1. Cu8Si (I4/mmm): r²SCAN+rVV10 elongation of the equilibrium crystal habit 1.02, flatness of the equilibrium crystal habit 1, largest {hkl} Wulff area fraction 51 %, area-weighted mean surface energy from the Wulff construction 1.856 J/m2, energy of formation of a 5 nm nanocrystal 0.133 eV per atom, Wulff shape sphericity Ψ 0.95
2. tetragonal zirconium tantalum carbide Zr2TaC3 (I4/mmm, no. 139), O interstitial (O_i): r2SCAN meta-GGA effective volume of one added oxygen atom 11.2 Å³, change in total magnetization of the cell upon insertion of one O atom 0.00 μB
3. triclinic copper zirconium oxide CuZr7O16 (P1, no. 1): r2SCAN meta-GGA E_form -3.2 eV per atom
4. triclinic lithium tin selenide Li2Sn2Se3 (P-1, no. 2): r2SCAN meta-GGA magnetic moment per atom 0.0 μ_B/atom
5. rhombohedral Al15CoSb12As4 (R3m, no. 160): HSE06 hybrid DFT theoretical band gap 0.0 eV
6. cubic sodium lanthanum osmium hydride NaLaOsH6 (F-43m, no. 216): r2SCAN meta-GGA shear modulus of elasticity 36 GPa, Young's modulus 90 GPa
7. monoclinic Sr2P2Se6 (P2_1/c, no. 14): HSE06 hybrid DFT theoretical lowest direct bandgap 3.18 eV
8. tetragonal zirconium selenide Zr3Se (211) (P4_2/n, no. 86): r2SCAN meta-GGA surface energy γ 1.5 J/m2
9. rhombohedral HgMgSeS (01-18) (R3m, no. 160): r²SCAN+rVV10 surface energy γ 0.5 J/m2
10. orthorhombic cesium magnesium aluminum fluoride CsMgAlF6 (211) (Imma, no. 74): r²SCAN+rVV10 surface energy γ 0.8 J/m2
11. HfTi2N4 (Cmcm), dilute Sr solute: r2SCAN meta-GGA enthalpy of solution of Sr substituting for Hf 1.29 eV, ΔH_sol(Sr on Hf site) at saturation 3.86 eV, change in supercell volume on replacing one hafnium atom with strontium 8.9 Å³
12. orthorhombic scandium rhenium silicide ScReSi (Pnma, no. 62): r2SCAN meta-GGA magnetic moment per atom 0.0 μ_B/atom
13. orthorhombic holmium aluminum carbide Ho3AlC3 (102) (Pmma, no. 51): r²SCAN+rVV10 electron work function 2.9 eV
14. perite BiPbO2Cl: r²SCAN+rVV10 mean atomic volume 19 A^3/atom [experiment: volume = 19.49 Å³/atom (diffraction)]
15. testibiopalladite (PdSbTe), (100) facet, slab: large: the study of adsorption in BEEF-vdW (on RPBE's structures) BEEF-vdW ensemble uncertainty in the O adsorption energy 0.25 eV, BEEF-vdW ensemble standard deviation of the CO adsorption energy 0.14 eV, BEEF-vdW ensemble uncertainty in the adsorption energy difference between O and CO 0.21 eV
16. BaZnGa (Imm2): r²SCAN+rVV10 E_form -0.4 eV per atom
17. Zr4IrCu (I422), (310) surface: r2SCAN meta-GGA electron work function 3.7 eV
18. rhombohedral Sn3Bi2Te2S4 (R-3m, no. 166): HSE06 hybrid DFT theoretical lowest direct bandgap 0.26 eV
19. monoclinic potassium thallium gadolinium iodide K2TlGdI6 (P2_1/c, no. 14): r2SCAN meta-GGA density 4.46 g/cm3, energy above the convex hull of competing phases -2 meV atom⁻¹, cohesive energy 3.02 eV per atom
20. tetragonal BaTe2 (barium ditelluride) (I4/mcm, no. 140): HSE06 hybrid DFT valence-band Nv*K* at the HSE06 level 1.4, hole mass mh along the lowest-mass direction with the HSE06 hybrid functional 0.29 m_e, HSE06 hole effective mass along the heaviest direction 1.76 m_e, smallest HSE06-calculated vertical energy distance from the hole band to the next band near the VB edge 1.17 eV, assured hole complexity factor calculated with the HSE06 hybrid functional 1.4, assured HSE06 hole DOS effective mass 0.51 m_e
21. orthorhombic LaTaON2 (lanthanum tantalum oxynitride) (Fmmm, no. 69): HSE06 hybrid DFT theoretical band gap 1.6 eV [experiment: LaTaON2 (perovskite): optical gap = 2.0 eV (powder, 298 K, diffuse reflectance onset)]
22. Ca3IrSn3 (C2/m): r2SCAN meta-GGA mean atomic volume 27 A^3/atom
23. monoclinic scandium nickel germanide Sc2NiGe (P2_1/m, no. 11): r2SCAN meta-GGA mean atomic volume 18 A^3/atom
24. monoclinic cesium silver bismuth sulfide CsAg2BiS3 (P2_1/c, no. 14): DD-r²SCANH with spin-orbit coupling theoretical band gap 1.5 eV